Calculated properties

According to DFT-r2SCAN, CoV2S4 (#12) has a computed bandgap energy of 0.0 eV. According to DFT-r2SCAN, Ta6Mo (#139) has a density of states within about 0.4 eV of the Fermi energy of 1.131 states/eV per atom. At the HISS+SOC level, Ca3InN3 (#176) shows a computed bandgap energy of 2.0 eV. At the r²SCAN+rVV10 level, the (10-10) facet of Al3As2Sb (#186) (10.7 Å thick) shows a computed E_g (direct) of 1.156 eV. At the DFT (LDA) level, a 2D slab of ordered Sn0.5Ge0.5S0.5Se0.5 (#11) (1-layer slab) shows an electron affinity of 4.0 eV. According to r²SCAN-L, SnO2 (P6322) has an atomic volume of 24 Å³ per atom. In experiments on SnO2 (P42/mnm), the volume is 11.92 Å³/atom (diffraction). According to DFT-r2SCAN, Ag2InSe2S (#9) has an a-axis length of 7.241 Å, a unit-cell edge length b of 12.66 Å and a unit-cell parameter c of 7.182 Å. At the MACE-MPA-0 (machine-learned potential) level, a neutral Li interstitial in Ge2Si (P-3m1) (24-atom cell, Ge-rich) shows a defect formation enthalpy ΔH_f of 0.0 eV. According to MACE-MPA-0+D3(BJ) (machine-learned potential), a 2D slab of ordered MoSe0.5S1.5 (#6) (3 monolayers) has an energy of cleavage of 0.6 J/m². At the rVV10 level, Pb on the In site (PbIn) in ordered In0.25Ga0.5Al0.25P (#156) (1 out of 4) shows a computed widest band gap in the vicinity of the Fermi level of 0.353 eV and a computed HOMO-LUMO gap of 0.000 eV. At the DFT-PBEsol level, Ca2Ir4ZnGa3 (#115) shows an a-axis length of 4.130 Å and a unit-cell parameter c of 10.40 Å. At the DFT-r2SCAN level, the (100) surface of Hf2In5 (P4/mbm) (5.1 Å film) shows a surface energy γ of 1.1 J/m². At the DFT (LDA) level, the (111) facet of Mg6In2N (#225) (20.4 Å thick) shows a work function of 4.1 eV. According to HSE12, the (100) facet of CaB2C2 (#140) (10.7 Å thick) has an IP of 5.6 eV. At the DFT-r2SCAN level, V2WSi6 (#21) shows an atomic volume of 13 Å³ per atom. According to DFT-HSE06, a neutral C interstitial (C_i) in Ti2CSi MAX phase (relative to the pure elements, supercell of 32 atoms) (remark: doubtful: it includes the strain energy of another functional's geometry) has a defect formation enthalpy ΔH_f of 0.7 eV.